Simulation summary

formula & symmetry & observed & theory & remark & formation energy [eV per atom] \\
\hline
AgZnGaSe$_3$ & Cm, #8 & - & r2SCAN+D3(BJ) & - & -0.60 \\
Na$_2$SnTeO$_6$ & R$\bar{3}$, #148 & - & DFT-PBEsol & - & -1.51 \\
In5Ga2Sb7 & I-4m2 & - & hybrid DFT (HSE06) & - & -0.22 \\
Ta$_3$NbRu$_6$ & Amm2, #38 & - & DFT-PBEsol & - & -0.18 \\
InBiS2 & R-3m & - & mBEEF & - & -0.30 \\
YAg$_2$ & I4/mmm, #139 & formation enthalpy -79.8 kJ/mol (high-temperature direct synthesis calorimetry) & DFT-PBEsol & - & -0.35 \\
Ba4N3F & Pm-3m & - & DFT (r2SCAN) & - & -0.99 \\
Sc$_4$Te$_7$Se & P1, #1 & - & PET-OMat-S (machine-learned potential) & - & -1.02 \\
Hg$_3$PbSe$_4$ & P$\bar{4}$3m, #215 & - & hybrid DFT (HSE06) & - & -0.31 \\
stannite Ag$_2$CdGeSe$_4$ & - & - & DFT-PBEsol & - & -0.26 \\
Ag$_2$Cd$_2$I$_3$Cl$_3$ & Cm, #8 & - & PBEsol+D3(BJ) & - & -0.74 \\
NaAgF2 & R-3m & - & PET-MAD-S 1.6+D3(BJ) (machine-learned potential) & - & -2.06 \\
WRh2Cu & Pmmm & - & r2SCAN+D3(BJ)-ATM & - & -0.13 \\
CdN2 & P6/mmm & - & DFT (r2SCAN) & - & 0.13 \\
Mg$_2$Zn$_5$Te$_7$ & R3m, #160 & - & DFT (r2SCAN) & - & -0.69 \\
Ca$_2$Ru & Fm$\bar{3}$m, #225 & - & SCAN & doubtful: it includes the strain energy of another functional's geometry & 0.44 \\
MgSc$_3$Pt$_2$ & P4/mmm, #123 & - & PET-MAD-S 1.6 (machine-learned potential) & - & -0.92 \\
SbAs3S2Se4 & Cm & - & rVV10 & - & -0.18 \\
ScBiAs2O8 & Pnc2 & - & hybrid DFT (HSE06) & - & -1.76 \\
SrTiIrGa & F$\bar{4}$3m, #216 & - & MACE-MPA-0 (machine-learned potential) & - & -0.08 \\
NiZnAs & F$\bar{4}$3m, #216 & - & OFR2 & - & -0.25 \\
tantalum diboride & Pmmn, #59 & TaB2 (hexagonal, P6/mmm): formation enthalpy -209.2 kJ/mol (298 K) & DFT (r2SCAN) & - & -0.33 \\
Zr$_5$ScC$_3$ & Cm, #8 & - & hybrid DFT (HSE06) & - & -0.74 \\
La2FeZnO6 & R-3 & - & mBEEF & doubtful: it includes the strain energy of another functional's geometry & -2.67 \\